cubic ordered Sr0.5Ca0.5Ag [Fm-3m, no. 225] by optPBE-vdW => atomic volume 28.1 Å³/atom
La3Zn2Sn2 [Immm] by AM05 => atomic volume 27.5 Å³/atom
cubic Zn2Mg6N [Fm-3m, no. 225] by PET-OMat-S (machine-learned potential) => atomic volume 17.8 Å³/atom
monoclinic ordered Na1.5Li0.5SrSe2 [Cm, no. 8] by DFT (r2SCAN) => atomic volume 26.8 Å³/atom
tetragonal HgNa2O2 [I4/mmm, no. 139] by PET-OMAD-S+D3(BJ) (machine-learned potential) => atomic volume 14.6 Å³/atom [experimental value: volume = 15.58 Å³/atom (diffraction)]
rhombohedral tetraarsenic triselenide (As4Se3) [R-3m, no. 166], at 1.5 GPa by rev-vdW-DF2 => atomic volume 22.0 Å³/atom
tetragonal HgTl2SiSe4 [I-42m, no. 121], +1.5% biaxial strain in the (100) plane by hybrid DFT (HSE06) => atomic volume 28.6 Å³/atom
cubic TaCrSrBaO6 [F-43m, no. 216], at 6 GPa by MACE-MPA-0 (machine-learned potential) (remark: not the ground state) => atomic volume 12.8 Å³/atom